First-principles data

Formula; Space group; System; Method; Remark; Result; experiment
Pd2In (100); Pnma, No. 62; 8.4 Å film; r²SCAN; -; electronic density of states near the Fermi level (within about 0.2 eV) 0.417 states/eV per atom; -
GeSi4O10; Cm; S substituting for O (site 3 of 7), 1 in 20; LDA; doubtful: it includes the strain energy of another functional's geometry; substitution energy 3.80 eV; -
InAl5P2As4; P3m1; neutral P vacancy (site 2 of 2), 48-atom cell, from the pure elements; PBEsol; -; defect formation enthalpy ΔHf 3.82 eV; -
celestine (strontium sulfate); -; -; HSE06; -; "unit-cell parameter a 8.376 Å; cell parameter along the b axis 5.413 Å; length of lattice vector c 6.906 Å"; a = 8.36 Å (synchrotron powder XRD, on the paper's own axes)
Hf5Te8; C2/m, No. 12; -; r2SCAN+rVV10; -; electronic density of states near the Fermi level (within about 0.4 eV) 0.450 states/eV per atom; -
fluorite-type PtSn2 (311); -; 5.8 Å film; LDA; doubtful; electron work function 4.58 eV; -
Mo2SeTe3; Cm; sheet, 2 layers; HSE06; doubtful; ionization potential (IP) 5.46 eV; -
HfZr2PtAu2Al3; Amm2, No. 38; silver-for-gold substitution (Ag_Au), 12.5% Ag; r²SCAN; -; "unit-cell parameter a 4.110 Å; cell parameter along the b axis 11.68 Å; length of lattice vector c 6.795 Å; mean distance between the dopant and its 9 nearest neighbours 2.811 Å; relative change in mean atomic volume 0.054 %"; -
CoAu5InSn; Pm; -; HSE06; -; "electronic density of states near the Fermi level (within about 0.4 eV) 0.260 states/eV per atom; spin polarization near the Fermi level -4.65 %; maximum local spin moment 1.996 μB"; -
Sr2CaIr; Pnma, No. 62; cobalt-for-iridium substitution (Co_Ir), 1 in 8; MS-B86bl; doubtful: it includes the strain energy of another functional's geometry; substitution energy 1.73 eV; -
Li2AcBS4; I-42m, No. 121; -; HSE06; -; "calculated Eg^dir 2.808 eV; directionally averaged hole effective mass (harmonic mean) 0.739 m_0"; -
TiV2C2; Immm, No. 71; -; PBEsol; -; bulk modulus B 217 GPa; -
Ba2PdPH; P21/m; -; N12-SX; -; calculated Eg^dir 1.186 eV; -
In3As2Sb (110); Cmc2_1, No. 36; 8.6 Å film; HSE06; -; calculated Eg^dir 1.596 eV; -
TiV5 (100); Cmmm, No. 65; 4.3 Å film; PBEsol; -; electronic density of states near the Fermi level (within about 0.2 eV) 1.174 states/eV per atom; -
Rb3BiF6; R3, No. 146; neutral fluorine vacancy (V_F) (site 2 of 2), 30-atom cell; PBEsol; -; "calculated largest energy gap near the Fermi level 2.895 eV; calculated energy gap between occupied and unoccupied states 0.787 eV"; -
Cu3AsS4; I-42m; Ni substituting for Cu (site 1 of 2), 1 in 15; r²SCAN; -; electronic density of states near the Fermi level (within about 0.4 eV) 0.286 states/eV per atom; -
TiBr2Cl; Ama2, No. 40; -; rVV10; -; "electronic density of states near the Fermi level (within about 0.4 eV) 1.046 states/eV per atom; maximum zone-centre vibrational frequency of the computational cell 325.0 1/cm; maximum local spin moment 0.138 μB"; -
AgCuF3 (100); Pnma, No. 62; 5.5 Å film; r²SCAN; doubtful; magnetic moment per atom 0.20 μ_B/atom; -
Ag2Ga3Al6; R-3m, No. 166; neutral gallium vacancy (V_Ga) (site 2 of 2), 44-atom cell, from the pure elements; PBEsol; doubtful; defect formation enthalpy ΔHf 0.64 eV; -
Hf2Al; I4/mcm; Si substituting for Al, 25% Si; mBEEF; -; electronic density of states near the Fermi level (within about 0.4 eV) 0.901 states/eV per atom; -
copper(I) iodide; -; neutral iodine vacancy (V_I) in a sheet, 36-atom cell; r²SCAN; -; electron affinity χ 5.03 eV; -
C15 NbCr2; Fd-3m; Sc substituting for Nb, 1 in 8; HSE06; -; substitution energy 0.14 eV; -
Tl2ReCl6 (111); Fm-3m, No. 225; 22.5 Å film; HSE06; not the ground state; maximum local spin moment 2.097 μB; -